[DFT (LDA)] SnGeO4 (Cmmm), (010) surface, 13.1 Å film: theoretical band-gap energy = 0.96 eV
[HSE06@PBE] α-Bi2O3: theoretical band-gap energy = 3.14 eV; vs experiment: band gap 2.8 eV (α, monoclinic)
[revPBE] orthorhombic GaInAsN (Pmc2_1): theoretical band-gap energy = 0.00 eV
[HSE03] monoclinic Al12SbP3As8 (Cm): theoretical band-gap energy = 1.89 eV
[r²SCANh] rutile TiO2 (P42/mnm), (110) surface, 6.5 Å film: theoretical band-gap energy = 3.71 eV; vs experiment: bulk TiO2 (rutile, P42/mnm): band gap 3.0 eV
[DFT-PBEsol] orthorhombic Co2MnWP2 (Pmn2_1): theoretical band-gap energy = 0.00 eV
[DFT-PBEsol] double perovskite WZnSr2O6(010) slab (P2_1/c), 11.2 Å film: theoretical band-gap energy = 2.28 eV
[DFT-HSE06] orthorhombic ordered Hf0.5Ti0.5S2(010) slab (Cmmm), 8.4 Å film: theoretical band-gap energy = 1.33 eV
[DFT (LDA)] monoclinic Sn4Ni3Co3Te2S2 (Cm): theoretical band-gap energy = 0.00 eV
[PBE0@PBE] CuPt-ordered In0.5Al0.5P(11-20) slab, 4.0 Å film: theoretical band-gap energy = 3.43 eV; vs experiment: In0.5Al0.5P (alloy, F-43m): smallest direct gap 2.69 eV (film, 5 K)
[DFT-r2SCAN] rhombohedral SnPbSSe(11-20) slab (R3m), 8.4 Å film: theoretical band-gap energy = 1.14 eV
[HSE06@PBE] zinc blende ZnSe: theoretical band-gap energy = 2.12 eV; vs experiment: band gap 2.7 eV (bulk)
[DFT-PBEsol] cubic In(001) slab (I-43d), 9.0 Å film: theoretical band-gap energy = 0.00 eV; vs experiment: bulk In (phase not stated): band gap 0 eV (a metal, no gap)
[LAK] LiSbS2 (C2/c): theoretical band-gap energy = 0.00 eV
[HSE06@PBE] alpha-cristobalite SiO2 (P41212), (100) surface, 4.9 Å film: theoretical band-gap energy = 7.73 eV; vs experiment: bulk SiO2 (hexagonal, P3121): band gap 8.9 eV (direct)
[DFT (LDA)] 9R-ZnS(11-20) slab, 7.7 Å film: theoretical band-gap energy = 2.65 eV; vs experiment: bulk ZnS (phase not stated): band gap 3.68 eV (bulk, approximate value)